{"compound": "K2O", "space_group": "#62", "method": "DFT-HSE06", "calculated band gap [eV]": 3.67}
{"compound": "AgCNS", "space_group": "R3m", "experiment": "AgCNS (C2/c): band gap = 3.4 eV (powder, nanostructure, diffuse reflectance)", "method": "DSH", "calculated band gap [eV]": 4.88}